Calculated properties

When a 2D slab of GeSb2Se4 (R3m) (layer number N = 1) is calculated with rev-vdW-DF2 (remark: doubtful: the gap is so narrow that the bands may be crossed or inverted), the calculated electronic band gap is 0.06 eV.

When PbGeSe2 (I4_1/amd) is calculated with r2SCAN, the calculated electronic band gap is 0.37 eV.

When GaAl2PSb2 (P3m1) is calculated with HSE06@PBE, the calculated electronic band gap is 0.69 eV.

We ran PBEsol on rhombohedral Bi2Te3 (R-3m) and found that its calculated electronic band gap is 0.35 eV. In the lab, it shows a band gap of 0.15 eV (tellurobismuthite).

We ran HSE06@PBE on the KAlF4 (100) surface (I-4m2) (film thickness 18.3 Å) and found that its calculated electronic band gap is 8.28 eV.

We ran LDA (VWN) on the AuCu3-type LaBi3 (111) surface (film thickness 8.7 Å) and found that its calculated electronic band gap is 0.00 eV.

When Sc2O3 (R-3c) is calculated with revPBE, the calculated electronic band gap is 4.25 eV. In experiments on Sc2O3 (bixbyite, Ia-3), the band gap is 6.3 eV.

We ran PBE+D3(BJ) on a sheet of InS (P63/mmc) (4 layers) and found that its calculated electronic band gap is 1.05 eV. In the lab, bulk InS (orthorhombic, Pnnm) shows a band gap of 2.07 eV (4.2 K).

When the (110) surface of ZnO (F-43m) (4.9 Å film) is calculated with PBE0@PBE, the calculated electronic band gap is 3.90 eV. Experimentally, bulk ZnO (zinc blende, F-43m) has a band gap of 3.27 eV.

We ran AM05 on Na2TaNbS6 (R3) and found that its calculated electronic band gap is 1.40 eV.

When Y2AlSc4N7 (C2/m) is calculated with PBE, the calculated electronic band gap is 0.21 eV.

When 1T-TiTe2 is calculated with PBEsol+D3(BJ)-ATM, the calculated electronic band gap is 0.00 eV. In experiments on it, the band gap is 0 eV (metallic, no gap).